Calculated properties

* delafossite silver gallate (R-3m, no. 166): evGW@r²SCAN computed smallest direct gap 3.809 eV [lab value: AgGaO2 (Pna21): band gap = 2.19 eV (powder)]
* Pb2CdS2Se (Cm, no. 8), biaxial ε∥ = +3%, (001) plane: r2SCAN computed smallest direct gap 1.374 eV
* 3R-Lu2CCl2, P = 4.5 GPa: r²SCAN+D3(BJ) computed smallest direct gap 1.228 eV
* K2GaF5 (P4/mmm, no. 123): r²SCAN+D3(BJ)-ATM computed smallest direct gap 6.761 eV
* KRbBi2S4 (C2): HSE06 computed smallest direct gap 2.597 eV
* Li2O (Pnma), +1.2% biaxial strain in the (001) plane: HSE06 computed smallest direct gap 7.379 eV
* HgCd3SeTe3 (R3m, no. 160): HSE06 computed smallest direct gap 0.501 eV, hole mass (harmonic mean over directions) 0.168 m_e
* Ga3AlBP5 (R3m): PBEsol computed smallest direct gap 0.747 eV
* rutile (titanium(IV) oxide): rSCAN computed smallest direct gap 2.344 eV [lab value: smallest direct gap = 3.2 eV (rutile)]
* rhombohedral barium metatitanate (R3m, no. 160), -2.4% axial strain along [1-100] at fixed cross-section: r2SCAN computed smallest direct gap 2.776 eV [lab value: unstrained BaTiO3 (P4mm): smallest direct gap = 3.05 eV (298 K, optical absorption)]
* CaAcGaO4 (I4mm, no. 107): TASK computed smallest direct gap 5.239 eV
* Ga7P3As3Sb (R3m): HISS+SOC computed smallest direct gap 0.613 eV
* Mg3ZnO4 (P-6m2, no. 187), +1% uniaxial deformation along [11-20]: PBEsol computed smallest direct gap 2.629 eV
* Cd6S2Te3Se (P1, no. 1), cell parameters taken from Hg6S2Te3Se: HISS computed smallest direct gap 1.853 eV
* LiPbP (P4/nmm, no. 129): HSE06 computed smallest direct gap 0.713 eV
* MoBr6 (P-31m, no. 162), P = 4.5 GPa: HISS computed smallest direct gap 0.616 eV
* BeZnGe2N4 (I-4, no. 82), P = 4.5 GPa: HSE06 computed smallest direct gap 3.967 eV
* TeOCl2 (Pca2_1, no. 29): PBEsol computed smallest direct gap 2.662 eV
* Ca2SSe (R-3m, no. 166), biaxial ε∥ = -0.75%, (0001) plane: r²SCANh computed smallest direct gap 3.977 eV
* Zn2TeSe (Cm), +2.4% biaxial strain in the (001) plane, other dimensions held: HSE06 computed smallest direct gap 1.982 eV [lab value: unstrained ZnSe0.5Te0.5 (alloy, F-43m): band gap = 2.3 eV]
* CdHg2Te3 (Cmc2_1, no. 36): HSE06 computed smallest direct gap 0.484 eV
* BaSr3SbBr5 (Imm2), -0.8% biaxial strain in the (010) plane: BEEF-vdW computed smallest direct gap 1.488 eV
* BiGaO3 (Cm, no. 8), (001) in-plane biaxial strain of +2%, no out-of-plane cell relaxation: HSE06 computed smallest direct gap 4.399 eV, energy relative to the unstrained cell 7.099 meV/atom, mean in-plane stress, positive in tension 4.513 GPa
* SrCaZn2Cl8 (I-4, no. 82), [001], [110] shear strain component = +3.6%: HSE06 computed smallest direct gap 5.939 eV
* CsNaH4N2 (Pm, no. 6): PBEsol computed smallest direct gap 1.545 eV
* InGaBP3 (P3m1, no. 156), biaxial ε∥ = -0.5%, (0001) plane: SCAN computed smallest direct gap 0.512 eV
* Li2BaCaAs2 (P-3m1, no. 164), cell parameters taken from Li2BaCaP2: PBE0 computed smallest direct gap 2.203 eV
* 3C-carborundum (F-43m, no. 216), [110], [001] shear strain component = +0.75%: r2SCAN computed smallest direct gap 4.998 eV [lab value: unstrained SiC (3C, F-43m): smallest direct gap = 5.8 eV (X5v-X1c critical point transition, assigned with band calculation, reflectivity)]
* Mg2STe (P3m1, no. 156): PBE0 computed smallest direct gap 3.041 eV
* InGa3AlAs2Sb3 (Cm), at 1.5 GPa: CAM-B3LYP computed smallest direct gap 3.575 eV
* Cd3SnSe4 (I-42m): optPBE-vdW computed smallest direct gap 1.532 eV
* GeSi3 (P-4m2, no. 115), +0.8% uniaxial deformation along [100]: GFN1-xTB (tight binding) computed smallest direct gap 0.396 eV